First-principles data

crystal, symmetry, system, method, result, experiment
Tl2OsCl4F2, C2/m, -, DFT-HSE06, "theoretical smallest direct band-gap energy E_g,dir 2.11 eV", -
tetragonal Ga4Cu3NiLa2, P-4m2, -, DFT-r2SCAN, Ni quadrupolar coupling constant C_Q (absolute value) 3.05 MHz; Ni NQR frequency ν_NQR (highest line) 1.52 MHz, -
tetragonal CuPd4As2, P4/mmm, -, DFT-r2SCAN, spectral width of the indefinite-permittivity range 0.00 eV; mean interband ε″ (800–2500 nm) 30, -
K2Pt(CO3)2, C2/m, -, DFT-r2SCAN, SOC-corrected cohesive energy 5.07 eV/atom, -
trigonal PuMgBiO6, P-31c, -, DFT-r2SCAN, m_e* in the ab plane 3.0 m0; electron m* (∥ c) 1.4 m0, -
FePtGaO6, P-31c, -, r²SCAN+U, V_zz at the O nucleus 8.56 ×10²¹ V/m²; oxygen electric field gradient (EFG) asymmetry parameter 0.62; O quadrupolar coupling constant C_Q (absolute value) 5.30 MHz; O NQR frequency ν_NQR (highest line) 1.49 MHz, -
VFe3Rh4, Pmma, -, DFT-r2SCAN, average Bader volume of V 9.6 Å3; average Bader volume of Fe 10.4 Å3; average Bader volume of Rh 16.7 Å3, -
monoclinic InZn2Pd8, C2/m, -, DFT-r2SCAN, real part of the relative permittivity at 633 nm -8.5; absorptive part ε_2 of the complex permittivity for 633 nm light 19, -
tetragonal KGe (potassium monogermanide), I41/acd, -, r²SCAN with spin–orbit coupling, spin splitting of the valence band 0.00 meV; spin-splitting parameter α of the valence band 0.00 eV Å; spin splitting Δ_CB 0.00 meV; SOC-induced spin-splitting parameter α (conduction band) 0.00 eV Å, -
orthorhombic VCeSb3, Pbcm, -, r²SCAN+rVV10, Ce 5d projected DOS at the Fermi level (states/eV per Ce atom) 0.23; Ce 4f projected DOS at the Fermi level (states/eV per Ce atom) 0.72; V 3d projected DOS at the Fermi level (states/eV per V atom) 0.77; Sb 5s projected DOS at the Fermi level (states/eV per Sb atom) 0.022; Sb 5p projected DOS at the Fermi level (states/eV per Sb atom) 0.22, -
monoclinic Zr3Te, P21/m, -, DFT-r2SCAN, real part of the relative permittivity at 633 nm 3.1; absorptive part ε_2 of the complex permittivity for 633 nm light 21, -
RbLuBeSe3, Cmcm, -, r²SCAN+rVV10, theoretical energy gap 2.5 eV, -
orthorhombic Pd5RhSc2, Pbam, -, DFT-r2SCAN, lightness (L*) 80; CIE 1976 a* coordinate -4; CIELAB yellow-blue coordinate b* -8; C* value in CIELAB color space 9, -
3R-molybdenum sulfoselenide, -, -, r²SCAN with spin–orbit coupling, r2SCAN gap with SOC 0.93 eV, "MoSeS (Janus 1H monolayer, P3m1): optical gap = 1.75 eV (monolayer, 77 K, photoluminescence)"
triclinic Np2Tl5Cl12, P1, -, r²SCAN+U, cell volume per atom 36 Å³ per atom, -
Li3ReH8, Cm, -, r²SCAN shifted to the HSE06 gap, principal refractive index at 589 nm (17° from a) 1.93; index of refraction at 589 nm for light polarized 21° from the c-axis 1.96; refractive index n_b at 589 nm 1.97, -
tetragonal GaRh4HfMg2, P4/mmm, -, DFT-r2SCAN, D(E_F) with spin-orbit interaction 0.21 per eV per atom, -
monoclinic Ni3O4, C2/m, -, r²SCAN+U, net magnetic moment μ 0.3 Bohr magnetons per atom, -
monoclinic CaBa3P2Br2, Cm, -, r²SCAN+rVV10, "density-of-states mass of conduction electrons 1.0 m0; effective density of states in the conduction band at 300 K 2.5e+19 cm^-3; splitting between the lowest and second-lowest conduction bands 0.48 eV; hole effective mass 6.5 m0; m*_DOS,h 15 m0; effective density of states in the valence band at 300 K 1.4e+21 cm^-3", -
tetragonal Cd2Tl3F7, I4/mmm, -, DFT-HSE06, "theoretical smallest direct band-gap energy E_g,dir 5.00 eV; theoretical SOC-corrected band gap 4.83 eV; theoretical lowest direct bandgap including spin-orbit interaction 4.83 eV", -
rhombohedral Ir7La2, R-3m, -, DFT-r2SCAN, avg. Bader charge (La) 1.60 e; avg. Bader charge (Ir) -0.46 e, -
CaLaFeO4, C2221, -, r²SCAN+U shifted to the HSE06 gap, "direct absorption edge (α = 1 μm⁻¹) 3.76 eV; theoretical onset energy in excess of the band gap E_g 0.23 eV; direct absorption edge (α = 10 μm⁻¹) 4.63 eV; linear absorption coefficient (direct transitions, 589 nm) 0.00 per μm; ideal solar cell efficiency for a 0.5 μm thick absorber with direct absorption only 0.5 %", -
cubic MgLaBaSbO6, F-43m, 121Sb Mössbauer effect, DFT-r2SCAN, Sb Mössbauer isomer shift with respect to InSb 8.71 mm/s; e²qQ for Sb 0.00 mm/s, -
tetragonal MgNa2GeS4, I-4, -, DFT-r2SCAN, effective mass of holes in the a–b plane 2.6 m0; m_h* along c 1.4 m0, -